Simulation summary

When monoclinic Mn₂O₈Te₃ (C2/c) is calculated with r2SCAN, the K0 is 45 GPa. When triclinic Al₄Fe₃Mn₂ (P1) is calculated with r2SCAN, the K0 is 118 GPa. When rhombohedral Ga₇Li₂ (R3m) is calculated with r2SCAN, the K0 is 55 GPa. When orthorhombic AgAs₂Pr (Pnma) is calculated with r2SCAN, the K0 is 80 GPa. When Cs2Li3GaO4 (Ibam) is calculated with r2SCAN, the K0 is 52 GPa. We ran r2SCAN+U+rVV10 on monoclinic Ag₂CoCuO₄ (P2/m) and found that its K0 is 176 GPa. When kagome-staircase Co₃O₈V₂ is calculated with r2SCAN+U, the K0 is 132 GPa. Experimentally, Co3O8V2 (Cmce) has a bulk modulus of 127 GPa (powder, high-pressure XRD to 9.3 GPa). When Ni2Zn2Ge (P-3m1) is calculated with PBEsol, the K0 is 141 GPa. We ran r2SCAN on cubic Pd₃S₄ (Fd3̄m) and found that its K0 is 114 GPa. When trigonal BiCuTe₂ (P3m1) is calculated with r2SCAN, the K0 is 52 GPa. When FeSiB (C2/m) is calculated with r2SCAN, the K0 is 213 GPa. When hexagonal LaRh₆Si₄ (P6̄m2) is calculated with r2SCAN, the K0 is 210 GPa. When orthorhombic Hf₂NZn (Cmcm) is calculated with r2SCAN, the K0 is 164 GPa. We ran r2SCAN+rVV10 on monoclinic Ag₂GeHgS₄ (Pc) and found that its K0 is 59 GPa. We ran r2SCAN on cubic MoNb₃ (Fm3̄m) and found that its K0 is 197 GPa. Measurements on Nb0.75Mo0.25 (alloy, Im-3m) find a bulk modulus of 188.8 GPa (298 K, ultrasonic pulse superposition). We ran r2SCAN on cubic Mg₂Sn and found that its K0 is 46 GPa. As measured, it has a bulk modulus of 41.3 GPa (single crystal, from measured single-crystal elastic constants).